Calculated properties

CuPt-type GaInAs₂ by r²SCAN (remark: doubtful: it includes the strain energy of another functional's geometry) → ΔE_f -0.38 eV atom⁻¹
WSeTe in P63mc, sheet, 2 layers by PBE+D3(BJ) (remark: doubtful) → IP 5.27 eV
NiHf, slab model of the (001) surface, ≈8 Å thick, Hf → Zr substitution at the outermost Hf sites by PBEsol → mean NN distance 2.549 angstrom, separation of the outermost nuclei along the surface normal 5.914 angstrom, distance from a substituted site to the nearest host atom in the film 2.566 angstrom
Al₂Ga₃InN₆ in Cm, #8 by AM05 → calculated band gap 1.69 eV
CrNbSe4 in Pmn21, sheet, 2 layers by PBE → magnetic moment 0.43 μB per atom
beta1-Ni₃Si, (111) surface plane, 8.1-Å-thick slab by PBE → mean NN distance 2.446 angstrom, separation of the film's two opposite outermost atomic planes 6.043 angstrom, shortest interatomic distance d_min 2.437 angstrom
MgZn2S2Se in P3m1 by GLLB-SC → directionally averaged hole effective mass (harmonic mean) 0.401 m_0
Mg2CdCl6 in P-31m by vdW-DF-C09 → V/N 22.7 Å³/atom
NbZr₃HfN₅ in Imm2, #44 by LDA → N(E) within ~0.4 eV of E_F 0.368 states/eV per atom
2H-VS₂, two-dimensional crystal, 2-layer-thick film by vdW-DF → N(E) within ~0.2 eV of E_F 0.280 states/eV per atom, spin polarization around the Fermi energy -33.04 %, maximum local spin moment 0.886 μ_B
Ga₃Ni₂ in P3̄m1, #164 by PBE → V/N 14.2 Å³/atom; vs expt.: volume = 13.89 Å³/atom (diffraction)
ScSbSe₂Te in R3m, #160, two-dimensional crystal, 2-layer-thick film by optB88-vdW → calculated smallest direct gap 0.410 eV
Al₃Ga₃P₅As in P3m1, #156, neutral V_{P} center (site 5 of 5), supercell size: 36 atoms, reference: pure elements by WC (remark: doubtful: it includes the strain energy of another functional's geometry) → energy of formation 3.31 eV
InScN₂ in R3̄m, #166, -2% in-plane biaxial strain, (0001)-oriented (pseudocubic {111}) by PBEsol → a 3.187 angstrom, lattice parameter c 15.75 angstrom
Ta3NbSi4C8 in P3m1 by PBE → ΔE_f -0.02 eV atom⁻¹
Ge₃Si₁₁C₂ in Cm, #8 by optB88-vdW → calculated band gap 0.00 eV
MoWSTe₃ in P3m1, #156 by HSE06 → calculated largest eigenvalue gap in the neighborhood of the Fermi level 0.619 eV, calculated gap between the highest occupied and lowest unoccupied levels 0.619 eV
Zn₃Hg₃Se₃TeS₂ in P31m, #157 by LDA (remark: doubtful: it includes the strain energy of another functional's geometry) → ΔE_f -0.39 eV atom⁻¹
MgZnGa4O8 in F-43m, neutral Zn-on-Ga antisite, 28-atom cell by PBE → total spin magnetic moment of the cell 0.999 μ_B, maximum local spin moment 0.119 μ_B
SnTi₃S₈, Bi_{Ti} center in a sheet, 1 out of 9 by PET-OMat-S (machine-learned potential) → substitution energy E_sub 3.70 eV
2H-SiC in P63mc, (10-10) surface, 13.4 Å film, hydrogen-capped by HSE06@PBE → CBM depth below vacuum 1.93 eV
Zr₃HfCN₃ in R3m, #160, neutral Nᵢ center, 32 atoms/cell by r²SCAN → N(E) within ~0.4 eV of E_F 0.257 states/eV per atom
Li₅SbO₅ in C2/m, #12, neutral V_{Li} center (site 1 of 3), supercell size: 44 atoms, reference: pure elements by r²SCAN (remark: doubtful: it includes the strain energy of another functional's geometry) → energy of formation 5.04 eV
FeLaSi in P4/nmm, #129, (100) surface plane, 8.1-Å-thick slab by r2SCAN+rVV10 → N(E) within ~0.2 eV of E_F 1.115 states/eV per atom
Al₃GaIn₂N₆ in P31m, #157, Zn_{In} center, 1 out of 6 by PBE+D3 → calculated largest eigenvalue gap in the neighborhood of the Fermi level 1.564 eV, calculated gap between the highest occupied and lowest unoccupied levels 0.000 eV
Ba2ZnN2 in Immm, under -1% of biaxial strain in the (100) plane by PBEsol → a 4.082 angstrom, lattice parameter b 4.171 angstrom, lattice parameter c 12.69 angstrom
AlCrB₃ in Cm, #8, (010) surface plane, 4.4-Å-thick slab by PBEsol (remark: doubtful) → N(E) within ~0.2 eV of E_F 0.523 states/eV per atom
GeHf₅N₈ in Pm, #6 by SevenNet-l3i5 (machine-learned potential) → incompressibility 120 GPa
AlCoNi in F4̄3m, #216, (110) surface plane, 7.8-Å-thick slab by PBE → work function φ 4.60 eV
FeMnCaAs₂ in I4̄m2, #119 by PBEsol → a 3.795 angstrom, theoretical density 5.990 g/cm³, mean NN distance 2.489 angstrom, shortest interatomic distance d_min 2.340 angstrom
SnS2, sheet by HSE06 → CBM depth below vacuum 4.90 eV
GaP, (110) surface plane, 11.7-Å-thick slab by WC → calculated band gap 1.18 eV; vs expt.: bulk GaP (cubic, F-43m): band gap = 2.26 eV (300 K)